DFT results

lithium tantalate [P1̄], O-site N (site 2 of 3), 1 in 18
functional: r2SCAN0
remark: doubtful
calculated widest gap near the Fermi level: 3.661 eV
measured: undoped LiTaO3 (R3c): band gap 4.53 eV (powder, diffuse reflectance)

IrGaS [Pmn2₁], S-site Br, 1 in 8
functional: WC
calculated widest gap near the Fermi level: 0.283 eV
calculated gap between filled and empty levels: 0.000 eV

HfTi5N4O6 [Cm], V substituting for Ti (site 2 of 5), 1 in 15
functional: GW (G₀W₀@r2SCAN)
remark: doubtful
calculated widest gap near the Fermi level: 1.372 eV

Rb₂CaZnF₆ [Fm3̄m], F-site S, 1 in 24
functional: DD-RSH-CAM
remark: doubtful: the run may have ended in a false, metastable or unconverged electronic or spin state
calculated widest gap near the Fermi level: 6.080 eV
calculated gap between filled and empty levels: 0.000 eV
largest spin moment on one atom: 0.625 μB

zinc telluride [P3̄m1], neutral antisite Te on the Zn sublattice, 36-atom cell
functional: HSE06+D3(BJ)
calculated widest gap near the Fermi level: 1.610 eV
calculated gap between filled and empty levels: 1.610 eV
measured: undoped ZnTe (cubic, F-43m): band gap 2.26 eV (300 K)

layered lithium niobite, O-site Si, 1 in 16
functional: GW (G₀W₀@HSE06)
calculated widest gap near the Fermi level: 1.239 eV
calculated gap between filled and empty levels: 0.699 eV

alpha-cristobalite SiO2 [P41212]
functional: GW (G₀W₀@r2SCAN)
calculated widest gap near the Fermi level: 8.808 eV
calculated gap between filled and empty levels: 8.808 eV
measured: SiO2 (quartz, P3121): band gap 9.0 eV (approximate)

orthorhombic indium vanadate, In-site Na, 1 in 6
functional: r2SCAN+rVV10
calculated widest gap near the Fermi level: 2.572 eV
calculated gap between filled and empty levels: 0.705 eV

Al2SiTe [I-42d], Ga substituting for Al, 1 in 16
functional: DD-r2SCANH
calculated widest gap near the Fermi level: 1.713 eV
calculated gap between filled and empty levels: 1.713 eV

CsO4Br [I41/amd], neutral Br vacancy, 24-atom cell
functional: DFT-r2SCAN
calculated widest gap near the Fermi level: 1.948 eV
calculated gap between filled and empty levels: 0.669 eV

K₂CdN₁₂ [C2/m]
functional: DFT (LDA)
calculated widest gap near the Fermi level: 2.979 eV
calculated gap between filled and empty levels: 2.979 eV

SrAsH [P2₁/m], neutral Sr vacancy, 48-atom cell
functional: DFT-r2SCAN
calculated widest gap near the Fermi level: 1.109 eV
calculated gap between filled and empty levels: 0.000 eV

ordered CaSn₀.₇₅Ge₀.₂₅N₂ [R3̄m], neutral He interstitial, 32-atom cell
functional: DFT-HSE06
calculated widest gap near the Fermi level: 2.688 eV
calculated gap between filled and empty levels: 2.688 eV

Fr2NaFeCl6 [Fm-3m]
functional: B3LYP
calculated widest gap near the Fermi level: 3.164 eV
calculated gap between filled and empty levels: 3.164 eV
largest spin moment on one atom: 4.114 μB

Pb5Sn3SSe7 [Pm]
functional: DFT-HSE06
calculated widest gap near the Fermi level: 0.464 eV
calculated gap between filled and empty levels: 0.464 eV

germanium telluride, nanosheet
functional: DFT (LDA)
calculated widest gap near the Fermi level: 0.613 eV
calculated gap between filled and empty levels: 0.613 eV

chalcopyrite CuBS₂, Cu-site Zn, 25% Zn
functional: r2SCAN+D4
calculated widest gap near the Fermi level: 1.702 eV
calculated gap between filled and empty levels: 0.000 eV
measured: undoped CuBS2 (I-42d): band gap 3.61 eV (powder, UV-Vis diffuse reflectance)

Mg₂Zn₅O₇ [C2/m], Zn-site Cd (site 1 of 3), 1 in 15
functional: r2SCAN0
calculated widest gap near the Fermi level: 4.229 eV
calculated gap between filled and empty levels: 4.229 eV

chalcopyrite silver gallium selenide, Ag-site Pd, 1 in 10
functional: DFT-HSE06
calculated widest gap near the Fermi level: 1.308 eV
calculated gap between filled and empty levels: 1.308 eV
net spin moment of the cell: 1 μB
largest spin moment on one atom: 0.629 μB
measured: undoped AgGaSe2 (I-42d): band gap 1.8 eV (powder, optical band gap)

CaBi₂SnO₆ [R3], Sn-site Ti, 1 in 4
functional: DFT-PBEsol
calculated widest gap near the Fermi level: 2.899 eV
calculated gap between filled and empty levels: 2.899 eV

CoHfF₆ [R3̄]
functional: MN12-SX
remark: doubtful
calculated widest gap near the Fermi level: 4.298 eV
calculated gap between filled and empty levels: 4.298 eV

GaF3 [R-3c]
functional: r2SCAN-L
calculated widest gap near the Fermi level: 5.569 eV
calculated gap between filled and empty levels: 5.569 eV
measured: band gap 9.6 eV (rhombohedral)

Sr₄RuGaO₈ [Cmmm], Sr-site Na (site 2 of 2), 12.5% Na
functional: DFT-HSE06
remark: not the ground state
calculated widest gap near the Fermi level: 0.938 eV
calculated gap between filled and empty levels: 0.858 eV
net spin moment of the cell: 5 μB
largest spin moment on one atom: 1.787 μB

AuSiAs [P1], Sn substituting for Si (site 2 of 2), 1 in 12
functional: vdW-DF-C09
calculated widest gap near the Fermi level: 0.401 eV
calculated gap between filled and empty levels: 0.401 eV

YSnF₇ [P2₁], Y-site Er, 1 in 4
functional: DFT-HSE06
remark: doubtful
calculated widest gap near the Fermi level: 7.270 eV

Na2MnSiO4 [Pc], neutral O vacancy (site 2 of 4), 32-atom cell
functional: DFT-PBEsol
calculated widest gap near the Fermi level: 1.633 eV
calculated gap between filled and empty levels: 1.633 eV

Na₂CdPbO₄ [P2/m], Pb-site Al, 1 in 4
functional: DFT-HSE06
remark: doubtful
calculated widest gap near the Fermi level: 1.306 eV

titanium dioxide-II [Pbcn]
functional: B1WC
calculated widest gap near the Fermi level: 4.113 eV
calculated gap between filled and empty levels: 4.113 eV
measured: TiO2 (Pbcn): band gap 3.18 eV (powder, nanostructure, valence-loss EELS and UV-VIS diffuse reflectance)

calcium pyroantimonate [Imma], O-site S (2-fold site), 1 in 28
functional: DFT-PBEsol
calculated widest gap near the Fermi level: 1.690 eV
calculated gap between filled and empty levels: 1.690 eV
measured: undoped Ca2Sb2O7 (orthorhombic, Imma): band gap 4.5 eV (powder, UV-vis diffuse reflectance)

Fr₂AsCl₅ [I4mm], neutral Fr vacancy, 32-atom cell
functional: DFT-HSE06
calculated widest gap near the Fermi level: 3.716 eV
net spin moment of the cell: 1 μB
largest spin moment on one atom: 0.100 μB

Na2CdGeO4 [I-4], neutral Ge vacancy, 40-atom cell
functional: r2SCAN+D3(BJ)
calculated widest gap near the Fermi level: 1.116 eV
calculated gap between filled and empty levels: 1.116 eV

SrY₂F₈ [C2]
functional: r2SCAN+D3(BJ)
calculated widest gap near the Fermi level: 7.518 eV
calculated gap between filled and empty levels: 7.518 eV